{"compound": "alpha-bismuth triselenide", "experiment": "volume = 28.38 Å³/atom (diffraction)", "method": "vdW-DF-C09", "volume [Å³ per atom]": 29}
{"compound": "orthorhombic PbSi₂C₂Sn", "space_group": "Imm2", "system": "at 3 GPa", "method": "LDA", "volume [Å³ per atom]": 17}
{"compound": "trigonal ordered In₀.₅Ga₀.₅N", "space_group": "P3m1", "method": "PBEsol", "volume [Å³ per atom]": 13}
{"compound": "tetragonal LaYAl₂O₆", "space_group": "I4̄2m", "method": "PET-MAD-S 1.6 (machine-learned potential)", "volume [Å³ per atom]": 10}
{"compound": "tetragonal lithium metaborate", "system": "uniaxially strained by -0.5% along [001]", "experiment": "unstrained LiBO2 (P21/c): volume = 9.26 Å³/atom (diffraction)", "method": "PBEsol", "volume [Å³ per atom]": 7}
{"compound": "spinel ZnSc₂Se₄", "method": "PBEsol", "volume [Å³ per atom]": 23}
{"compound": "monoclinic Cr₃SnO₈", "space_group": "C2/m", "system": "(001) plane strained biaxially by +1.5%", "method": "LDA", "volume [Å³ per atom]": 10}
{"compound": "ZnCdGa4O8", "space_group": "F-43m", "method": "PBEsol", "volume [Å³ per atom]": 11}
{"compound": "monoclinic SrAgMnF₆", "space_group": "C2/c", "method": "PBE+U", "volume [Å³ per atom]": 16}
{"compound": "ZrTi4N5", "space_group": "C2/m", "method": "GFN1-xTB (tight binding)", "volume [Å³ per atom]": 9}
{"compound": "Ca5As3H", "space_group": "P63/mcm", "method": "PBE", "volume [Å³ per atom]": 23}
{"compound": "monoclinic MgSnO₂", "space_group": "P2₁/m", "method": "vdW-DF-cx", "volume [Å³ per atom]": 16}
{"compound": "orthorhombic In₃Sn₂", "space_group": "Fmmm", "system": "(001) plane strained biaxially by +1.6%", "method": "PBEsol", "volume [Å³ per atom]": 26}
{"compound": "cubic ordered Sc₀.₅Ga₀.₅N", "space_group": "Fd3̄m", "method": "SevenNet-l3i5 (machine-learned potential)", "volume [Å³ per atom]": 11}
{"compound": "TiCo2Al", "space_group": "P4/mmm", "system": "+3% biaxial strain in the (110) plane", "method": "EAM (force field)", "volume [Å³ per atom]": 14}
{"compound": "trigonal TiSnTe₄", "space_group": "P3̄m1", "method": "PBE+D3(BJ)", "volume [Å³ per atom]": 28}